{"formula": "ordered Cd₀.₇₅Zn₀.₂₅S", "sg": "Cmmm", "case": "lattice fixed to that of Cd₃ZnSe₄", "xc": "GGA-PBE", "calculated band gap [eV]": 0.31}
{"formula": "MgTiO3", "sg": "Pm-3m", "xc": "GW (G₀W₀@PBEsol)", "calculated band gap [eV]": 2.58, "measured": "MgTiO3 (R-3): band gap = 3.7 eV (298 K)"}
{"formula": "tetrairon nitride (Fe₄N)", "sg": "Pm-3m", "xc": "revPBE", "calculated band gap [eV]": 0.00}
{"formula": "Mg3Cd4HgSe8", "sg": "Pm", "case": "+1% biaxial strain in the (010) plane", "xc": "WC", "calculated band gap [eV]": 0.70}
{"formula": "ferrous chloride (FeCl₂)", "case": "isolated sheet, lattice fixed to that of FeBr₂", "xc": "r²SCAN", "calculated band gap [eV]": 0.00}
{"formula": "ZrSi₆C₇", "sg": "R3m", "xc": "B3LYP", "calculated band gap [eV]": 1.99}
{"formula": "PbSnSSe", "sg": "Amm2", "case": "+0.8% uniaxial strain along [100]", "xc": "HSE06@PBE", "remark": "doubtful: the step to a band edge, which was taken from another method's bands, may not hold here", "calculated band gap [eV]": 1.16}
{"formula": "M'-yttrium tantalate", "sg": "P2/c", "xc": "PBE0@PBE", "calculated band gap [eV]": 6.65, "measured": "band gap = 5.1 eV (powder, absorption edge and luminescence excitation)"}
{"formula": "ZnGeO₂", "sg": "P4mm", "case": "lattice fixed to that of SnGeO₂", "xc": "LAK", "calculated band gap [eV]": 1.57}
{"formula": "GaAl₃P₂Sb₂", "sg": "P-4m2", "case": "under biaxial strain of +1% in the (001) plane", "xc": "PBE0", "calculated band gap [eV]": 2.17}
{"formula": "Fe₂Co₃Au₃", "sg": "P-4m2", "xc": "GGA-PBEsol", "calculated band gap [eV]": 0.00}
{"formula": "ordered Ge₀.₈₇₅Si₀.₁₂₅", "sg": "R3", "case": "shear strain of +1.5% between the [0001] and [1-100] directions", "xc": "LDA", "calculated band gap [eV]": 0.00}
{"formula": "ordered CuCl₀.₅Br₀.₅", "sg": "P3m1", "xc": "GW (G₀W₀@PBE)", "calculated band gap [eV]": 1.47}
{"formula": "GeSi4C5", "sg": "P3m1", "case": "+1% biaxial strain in the (0001) plane, other dimensions held", "xc": "GFN1-xTB (tight binding)", "calculated band gap [eV]": 2.18}
{"formula": "C₃Si", "sg": "P3m1", "xc": "GGA-PBEsol", "calculated band gap [eV]": 0.99}
{"formula": "NaI", "sg": "Fm-3m", "xc": "r²SCAN", "calculated band gap [eV]": 4.45, "measured": "band gap = 5.8 eV"}